{"compound": "HfWNb₂N₄", "space_group": "P6̄m2", "method": "DFT (PBEsol)", "DOS within ~0.2 eV of E_F [states/eV per atom]": 0.347, "modulus of rigidity (Hill average) [GPa]": 182.4, "Hill-averaged Young's modulus [GPa]": 462.9, "second-order elastic constant C11 [GPa]": 606.0, "second-order elastic constant C12 [GPa]": 206.3, "second-order elastic constant C13 [GPa]": 191.8}
{"compound": "VTaSi2", "space_group": "P-6m2", "method": "DFT (PBEsol)", "remark": "doubtful", "DOS within ~0.2 eV of E_F [states/eV per atom]": 0.817, "spin polarization near the Fermi level [%]": 22.05, "maximum spin magnetic moment on a single atom [μ_B]": 0.710}
{"compound": "hcp zinc", "space_group": "P6₃/mmc", "method": "DFT (PBE)", "remark": "doubtful", "DOS within ~0.2 eV of E_F [states/eV per atom]": 0.195, "average Fermi velocity [10⁵ m/s]": 13.83}
{"compound": "NaAlGa", "space_group": "P4/nmm", "system": "at the lattice parameters of NaAlSi", "method": "DFT (PBEsol)", "DOS within ~0.2 eV of E_F [states/eV per atom]": 0.381, "isotropically averaged Drude plasma energy [eV]": 5.149, "ab-plane unscreened plasma frequency [eV]": 5.733, "c-axis Drude plasma frequency [eV]": 3.713, "directionally averaged resistivity–mean free path product [10⁻¹⁶ Ω m²]": 13.32, "bulk resistivity × MFP, basal plane [10⁻¹⁶ Ω m²]": 11.31}
{"compound": "Co2ZrSi2", "space_group": "I4/mmm", "method": "r2SCAN meta-GGA", "DOS within ~0.2 eV of E_F [states/eV per atom]": 0.448}
{"compound": "PtAlCu₂", "space_group": "I4̄m2", "method": "DFT (PBEsol)", "DOS within ~0.2 eV of E_F [states/eV per atom]": 0.329, "average Fermi velocity [10⁵ m/s]": 7.886, "modulus of rigidity (Hill average) [GPa]": 58.03, "Hill-averaged Young's modulus [GPa]": 157.8, "second-order elastic constant C11 [GPa]": 229.6, "second-order elastic constant C12 [GPa]": 156.8}
{"compound": "rock-salt YSe", "space_group": "Fm-3m", "method": "r2SCAN+rVV10", "DOS within ~0.2 eV of E_F [states/eV per atom]": 0.488, "average Fermi velocity [10⁵ m/s]": 8.661}
{"compound": "Ti3AlC", "space_group": "Pm-3m", "experimental value": "shear modulus = 83.4 GPa (powder), Young's modulus = 208.9 GPa (powder)", "method": "DFT (PBEsol)", "DOS within ~0.2 eV of E_F [states/eV per atom]": 0.581, "modulus of rigidity (Hill average) [GPa]": 108.4, "Hill-averaged Young's modulus [GPa]": 266.2, "second-order elastic constant C11 [GPa]": 346.3, "second-order elastic constant C12 [GPa]": 70.99, "second-order elastic constant C44 [GPa]": 92.39}
{"compound": "γ-molybdenum monocarbide", "system": "uniaxial strain ε = -1.5% along [112̄0]", "method": "DFT-LDA", "DOS within ~0.2 eV of E_F [states/eV per atom]": 0.207, "average Fermi velocity [10⁵ m/s]": 5.720}
{"compound": "PdTe₂ (palladium ditelluride)", "space_group": "P3̄m1", "system": "(0001) plane strained biaxially by +1.6%, remaining dimensions unchanged", "experimental value": "PdTe2 (P-3m1): plasma energy = 4.5 eV (roughly, in the basal plane, at a low temperature, from the optical conductivity's spectral weight, on a single crystal); unstrained PdTe2 (P-3m1): plasma energy = 4.5 eV (in the basal plane, 10 K, infrared reflectivity)", "method": "DFT (PBEsol)", "DOS within ~0.2 eV of E_F [states/eV per atom]": 0.467, "average Fermi velocity [10⁵ m/s]": 6.747, "isotropically averaged Drude plasma energy [eV]": 5.562, "ab-plane unscreened plasma frequency [eV]": 5.792, "c-axis Drude plasma frequency [eV]": 5.069, "directionally averaged resistivity–mean free path product [10⁻¹⁶ Ω m²]": 13.06}
{"compound": "C54 titanium disilicide", "space_group": "Fddd", "system": "under 6 GPa pressure", "method": "DFT (PBE)", "DOS within ~0.2 eV of E_F [states/eV per atom]": 0.362}
{"compound": "rock-salt TiC", "space_group": "Fm-3m", "experimental value": "shear modulus = 182 GPa (cubic, polycrystal, 293 K, isotropic average from single-crystal data), Young's modulus = 460 GPa (cubic), C11 = 500 GPa (NaCl structure), C12 = 113 GPa (NaCl structure)", "method": "DFT (PBEsol)", "DOS within ~0.2 eV of E_F [states/eV per atom]": 0.150, "average Fermi velocity [10⁵ m/s]": 5.642, "modulus of rigidity (Hill average) [GPa]": 188.0, "Hill-averaged Young's modulus [GPa]": 456.8, "second-order elastic constant C11 [GPa]": 555.7, "second-order elastic constant C12 [GPa]": 122.2}